DFT results

WC predicts that La2PdCuO6 (space group R-3) (+2% biaxial strain in the (0001) plane) has a density of states within about 0.2 eV of the Fermi energy of 0.520 states/eV per atom. DFT-HSE06 predicts that Zr4HgC2Bi (space group P-6m2) has a calculated bandgap energy of 0.00 eV. PET-MAD-S 1.6 (machine-learned potential) predicts that Sn3Zn2CdSe3Te3 (space group P31m) has a shear modulus (VRH average) of 16.10 GPa, a Young's modulus (Voigt–Reuss–Hill average) of 42.43 GPa, a Poisson's ratio (Hill) of 0.317, a polycrystalline longitudinal sound velocity of 3.270 km/s, a transverse sound velocity vt of the polycrystalline aggregate of 1.692 km/s and an elastic Debye temperature θD of 181.5 K. DFT-HSE06 gives monoclinic ZrO2 (space group P21/c) (+3% shear strain between [010] and [100]) an average nearest-neighbour interatomic distance of 2.080 Å, a minimum first-shell distance around Zr of 2.026 Å and a largest Zr–ligand distance in the first coordination shell of 2.287 Å. WC gives Sr2FeO4 (space group I4/mmm) (↑↑↓↓ spin order) (remark: doubtful) an energy relative to the FM-initialized state of 97.26 meV per Fe atom. DFT-PBEsol gives InGa5P6 (space group Pmm2) (+0.75% shear deformation between [100] and [010]) an average nearest-neighbour interatomic distance of 2.367 Å, a minimum first-shell distance around In of 2.497 Å and a largest In–ligand distance in the first coordination shell of 2.521 Å. DD-RSH-CAM gives LaFI2 (space group R3m) a calculated bandgap energy of 4.59 eV. r2SCAN+rVV10 predicts that PbHgTe2 (space group Amm2) has a mass density of 8.584 g/cm³, an average nearest-neighbour interatomic distance of 3.037 Å, a cell parameter a of 4.437 Å, a lattice constant b of 4.312 Å, a lattice constant c of 13.41 Å and an average of the 5 shortest interatomic distances from the Hg site of 3.110 Å. r2SCAN+rVV10 predicts that Ta2HfS2Se4 (space group P3m1) has a density of states within about 0.2 eV of the Fermi energy of 0.585 states/eV per atom. In experiments on unstrained ScF3 (Pm-3m), the highest zone-centre phonon is 520 cm⁻¹ (powder, infrared absorption band). DFT-PBEsol predicts that cubic ScF3 (ε_[110] = -1%, uniaxial) (remark: without LO-TO splitting) has a highest optical phonon frequency at Γ of 463 cm-1. DFT-PBEsol predicts that PtIn3 (space group I4/mmm) (remark: without LO-TO splitting) has a highest optical phonon frequency at Γ of 151 cm-1. DFT-PBEsol gives SnGe4SiN8 (space group Pm) a calculated lowest direct bandgap of 1.897 eV. HISS predicts that Ti4MoGeSi2 (space group Imm2) (-1.2% (001) biaxial strain) has a volume per atom of 14.7 Å³ per atom. DFT-r2SCAN gives CaPtPd2 (space group P4/mmm) an elastic stiffness c13 of 108.2 GPa, an elastic stiffness c33 of 162.9 GPa, an elastic stiffness c44 of 65.10 GPa, a Poisson's ratio (Hill) of 0.338, a polycrystalline longitudinal sound velocity of 4.146 km/s and a transverse sound velocity vt of the polycrystalline aggregate of 2.053 km/s. DFT-r2SCAN predicts that HfRhAgSn (space group F-43m) (at the lattice parameters of TiRhAgSn) has a density of states within about 0.2 eV of the Fermi energy of 0.214 states/eV per atom, an average vF of 3.169 10⁵ m/s, an elastic stiffness c11 of 204.9 GPa, an elastic stiffness c12 of 215.1 GPa and an elastic stiffness c44 of 88.21 GPa. DFT-r2SCAN gives CoNiGeSi (space group Pm) a volume per atom of 12.4 Å³ per atom.